Computed values

Q: What does hybrid DFT (HSE06) give for Ru2NiGeSi2 (P4/mmm)?
A: The compression modulus is 243 GPa.

Q: What does hybrid DFT (HSE06) give for ZnCdGe2P2As2 (C2)?
A: The theoretical minimum direct energy gap is 1.331 eV and the directionally averaged hole effective mass (harmonic mean) is 0.176 m0.

Task: estimate the MS2 result for tetragonal K₂SrCdSb₂ (P4̄m2) (on the lattice of Rb2SrCdSb2).
Answer: theoretical Eg 0.73 eV

Task: estimate the MACE-MPA-0 (machine-learned potential) result for monoclinic InGa₂NAsP (Pm) (Pm order with 56% unlike pairs).
Answer: heat of formation -0.20 eV/atom

Q: What does DFT (PBEsol) give for trigonal NiIr₂Si₂ (P3̄m1) (on the lattice of RuIr2Si2)?
A: The mean NN distance is 2.402 Å and the mean Ni-site bond distance (CN = 6) is 2.481 Å.

Q: What does DFT (PBEsol) give for Fe5Co2Pd (I-4m2) (+0.5% biaxial strain in the (001) plane)?
A: The total magnetic moment per atom is 2.10 μB/atom.

Q: What does r²SCAN+rVV10 give for PtPdSi4 (R-3m) (remark: doubtful: it includes the strain energy of another functional's geometry)?
A: The heat of formation is -0.29 eV/atom.

Task: estimate the DFT (PBEsol) result for rhombohedral VCo₅Al₂ (R3̄m) (remark: doubtful).
Answer: near-Fermi-level density of states (DOS, window half-width ≈ 0.2 eV) 0.901 states/eV per atom and DOS spin polarization near EF -32.77 %

Q: What does optPBE-vdW give for Cs2LiFeCl6 (Fm-3m) (remark: not the ground state)?
A: The largest atomic spin magnetic moment is 3.853 Bohr magnetons.

Task: estimate the DFT-LDA result for rhombohedral Pd₂Te₃ (R3̄m).
Answer: mean atomic volume 22.3 A^3/atom

Task: estimate the TM result for tetragonal Hf₂Pt₂Co₂ZnGa (P4̄m2) (+2.25% uniaxial strain along [110]).
Answer: total magnetic moment per atom 0.37 μB/atom

Q: What does DFT (r2SCAN) give for tetragonal In₃Al₂P₅ (P4/mmm)?
A: The near-Fermi-level density of states (DOS, window half-width ≈ 0.2 eV) is 0.305 states/eV per atom.

Q: What does PET-MAD-S 1.6 (machine-learned potential) give for trigonal BAl₅N₅Sb (P3m1) (remark: doubtful: it includes the strain energy of another functional's geometry)?
A: The heat of formation is -1.03 eV/atom.

Q: What does PBEsol+D3(BJ) give for rock-salt KBr (Fm-3m) (-1.5% uniaxial strain along [111])?
A: The theoretical Eg is 4.31 eV.
As measured, unstrained KBr (Fm-3m) has a band gap of 7.4 eV.

Q: What does OFR2 give for orthorhombic Mn₂C (Pnnm) (spins up-up-down-down)?
A: The near-Fermi-level density of states (DOS, window half-width ≈ 0.4 eV) is 1.046 states/eV per atom.

Q: What does vdW-DF2 give for trigonal Mo₂Ti₂S₃Te₅ (P3m1)?
A: The near-Fermi-level density of states (DOS, window half-width ≈ 0.4 eV) is 0.490 states/eV per atom.

Q: What does DFT (r2SCAN) give for monoclinic HfCr₃C₂N₂ (C2/m)?
A: The near-Fermi-level density of states (DOS, window half-width ≈ 0.2 eV) is 0.392 states/eV per atom.

Task: estimate the DFT (PBEsol) result for orthorhombic Mg₃STe₂ (Imm2) (remark: without LO-TO splitting).
Answer: highest phonon wavenumber at q = 0 (without LO–TO splitting) 326 cm⁻¹

Q: What does WC give for AgInGeS4 (I-4) (remark: doubtful)?
A: The directionally averaged hole effective mass (harmonic mean) is 0.453 m0.

Q: What does DFT (PBEsol) give for tetragonal InCrFCl₂ (P4/mmm) (spins up-up-down)?
A: The total magnetic moment per atom is 0.27 μB/atom.

Task: estimate the TM result for trigonal RbIrS₂ (P3̄m1).
Answer: electron effective mass 0.44 m0

Task: estimate the DFT (PBEsol) result for Pt2Si3 (P-4c2) (on the lattice of Co2Si3).
Answer: near-Fermi-level density of states (DOS, window half-width ≈ 0.4 eV) 0.297 states/eV per atom

Q: What does MS0 give for rhombohedral PbTl₂Se₂O₈ (R3̄m)?
A: The theoretical Eg is 3.60 eV.

Task: estimate the SevenNet-l3i5+D3(BJ) (machine-learned potential) result for orthorhombic LiSb₃O₄Br₂ (Amm2).
Answer: shear modulus (VRH average) 25.82 GPa, Young's modulus (Voigt–Reuss–Hill average) 66.91 GPa, ν_VRH 0.296, polycrystalline P-wave velocity 3.928 km/s, polycrystalline transverse sound velocity 2.115 km/s and Debye temperature from elastic wave velocities 272.6 K